As measured, GaN (P63mc) has an ionisation energy of 7.5 eV (p-type; sum of electron affinity and band gap). Calculations on the (110) surface of zinc-blende GaN (F-43m) (9.5 Å film) with PBE yield an ionisation energy of 5.67 eV.
In the lab, SnSSe (alloy, P-3m1) shows a band gap of 1.59 eV (nanostructure, diffuse reflectance). With HSE06@PBE, we obtain for a two-dimensional crystal of Janus SnSSe (P3m1) (2 layers) a calculated band gap of 1.45 eV.